{"compound": "LaWN2", "space_group": "P4/mmm", "method": "TM", "formation enthalpy [eV atom⁻¹]": -1.1}
{"compound": "Ta₅Nb₂", "space_group": "R3̄m", "method": "PET-OMAD-S (machine-learned potential)", "Hill-averaged shear modulus G_H [GPa]": 21.12, "E_Hill [GPa]": 60.78, "stiffness matrix element C11 [GPa]": 194.9, "stiffness matrix element C12 [GPa]": 153.6, "stiffness matrix element C13 [GPa]": 150.8, "stiffness matrix element C33 [GPa]": 196.9}
{"compound": "TeO2", "space_group": "Fdd2", "system": "+2% biaxial strain in the (001) plane", "experiment": "TeO2 (P41212): highest zone-centre phonon = 786 cm⁻¹ (at 85 K, by Raman scattering, on a single crystal)", "method": "r2SCAN meta-GGA", "remark": "without LO-TO splitting", "ω_max(Γ) [cm⁻¹]": 758}
{"compound": "NiAs-type scandium monotelluride", "space_group": "P6₃/mmc", "system": "-2% uniaxial deformation along [11̄00]", "method": "DFT-LDA", "lowest Γ-point phonon frequency excluding acoustic modes (imaginary reported as negative) [cm⁻¹]": 124.1}
{"compound": "CdHg₄Se₃Te₂", "space_group": "Imm2", "method": "PET-OMat-S (machine-learned potential)", "Hill-averaged shear modulus G_H [GPa]": 13.95, "E_Hill [GPa]": 37.20, "Poisson's ratio from the Hill-averaged bulk and shear moduli": 0.333, "polycrystalline P-wave velocity [km/s]": 2.811, "shear sound speed (polycrystalline) [km/s]": 1.405, "θ_D^el [K]": 146.2}
{"compound": "Ni₄AuSn₃", "space_group": "P4/mmm", "system": "lattice fixed to that of Ni₄AuGa₃", "method": "HSE06 hybrid DFT", "calculated energy gap [eV]": 0.0}
{"compound": "Zn2SSe", "space_group": "C2", "method": "r2SCAN meta-GGA", "lattice constant a [Å]": 5.528, "unit-cell parameter b [Å]": 5.526, "lattice parameter c [Å]": 5.527, "ρ_calc [g/cm^3]": 4.756, "average nearest-neighbor distance [Å]": 2.373, "avg. distance from Se to its 4 NNs [Å]": 2.435}
{"compound": "Ca4PtPd", "space_group": "C2/m", "method": "DFT (PBEsol)", "near-Fermi-level density of states (DOS, window half-width ≈ 0.2 eV) [states/eV per atom]": 0.410, "Hill-averaged shear modulus G_H [GPa]": 6.85, "E_Hill [GPa]": 18.65, "Poisson's ratio from the Hill-averaged bulk and shear moduli": 0.362, "polycrystalline P-wave velocity [km/s]": 2.783, "shear sound speed (polycrystalline) [km/s]": 1.294}
{"compound": "Sc₆TeS₁₂", "space_group": "R3̄", "method": "SevenNet-0 (machine-learned potential)", "lowest Γ-point phonon frequency excluding acoustic modes (imaginary reported as negative) [cm⁻¹]": 75.72}
{"compound": "Cd₄TeSe₃", "space_group": "P4̄3m", "method": "bond-order (force field)", "average volume per atom [Å³/atom]": 29}
{"compound": "Ga₃B₂NP₄", "space_group": "R3m", "method": "PET-MAD-S 1.6 (machine-learned potential)", "lowest Γ-point phonon frequency excluding acoustic modes (imaginary reported as negative) [cm⁻¹]": 74.19}
{"compound": "zinc gallate", "space_group": "Imma", "experiment": "ZnGa2O4 (Fd-3m): highest zone-centre phonon = 714 cm⁻¹ (Raman)", "method": "r2SCAN meta-GGA", "remark": "without LO-TO splitting", "ω_max(Γ) [cm⁻¹]": 722}
{"compound": "LaAgCuZn₃", "space_group": "P6̄m2", "method": "r2SCAN meta-GGA", "near-Fermi-level density of states (DOS, window half-width ≈ 0.2 eV) [states/eV per atom]": 0.487, "direction-averaged ω_p [eV]": 5.087, "ω_p (basal plane) [eV]": 4.936, "intraband plasma frequency ω_p (E ∥ c) [eV]": 5.376, "orientationally averaged ρλ figure of merit [10⁻¹⁶ Ω m²]": 12.45, "basal-plane ρλ [10⁻¹⁶ Ω m²]": 12.70}
{"compound": "BaPb2N2", "space_group": "P-3m1", "system": "on the lattice of BaCd2N2", "method": "HSE06 hybrid DFT", "calculated lowest direct band-gap energy E_dir [eV]": 0.855}
{"compound": "W₂GaP", "space_group": "P4mm", "system": "lattice fixed to that of W₂SiP", "method": "DFT-LDA", "near-Fermi-level density of states (DOS, window half-width ≈ 0.2 eV) [states/eV per atom]": 0.294, "avg. Fermi velocity v_F [10⁵ m/s]": 4.069}
{"compound": "titanium orthosilicate", "space_group": "I4̄", "system": "-1.5% (001) biaxial strain", "method": "GW (G0W0 from HSE06)", "remark": "doubtful: the result may owe much to the strain of another method's geometry", "calculated lowest direct band-gap energy E_dir [eV]": 7.746}